First-principles data

compound	space group	experimental value	method	remark	heat of formation [eV/atom]
Co$_{4}$Al$_{3}$Si	P4/mmm, No. 123	-	GGA-PBEsol	-	-0.63
Ta$_{2}$NbW$_{3}$C$_{4}$	Pm, No. 6	-	r²SCAN	-	-0.38
cubic LaFeO$_{3}$	-	LaFeO3 (Pnma): formation enthalpy -1351 kJ/mol, or -2.801 eV/atom (compiled experimental thermochemistry)	HSE	-	-2.60
Cu2MnSbS4	I-42m	-	r²SCAN	-	-0.47
Ta$_{2}$W$_{3}$Ge	R$\bar{3}$m, No. 166	-	mBEEF	-	-0.03
HfCuNi	I4mm, No. 107	-	r²SCAN	-	-0.33
Na$_{2}$CdS$_{2}$	P3m1, No. 156	-	GGA-PBEsol	-	-0.88
BaSrHgSb$_{2}$	Cmc2$_{1}$, No. 36	-	r2SCAN+D4	-	-1.01
La$_{2}$SbTe	R3m, No. 160	-	HSE	-	-1.64
SrAuSF	P4/nmm, No. 129	-	PET-MAD-S 1.6 (machine-learned potential)	-	-2.13
InGa2AlAs4	C2/m	-	OFR2	doubtful: it includes the strain energy of another functional's geometry	-0.07
Li$_{2}$Pb$_{2}$S$_{3}$	C2/m, No. 12	-	PET-OMAD-S (machine-learned potential)	-	-0.87
ordered Cd$_{0.6}$Hg$_{0.4}$S$_{0.8}$Te$_{0.2}$	Imm2, No. 44	-	r²SCAN	-	-0.53
SrCaGe2TeS3	Pm	-	PET-OMat-S (machine-learned potential)	-	-1.02
TaRhFe	P6$_{3}$/mmc, No. 194	-	RPA@r2SCAN	-	-0.21
FeTaF$_{6}$	Fm$\bar{3}$m, No. 225	-	r²SCAN	-	-2.89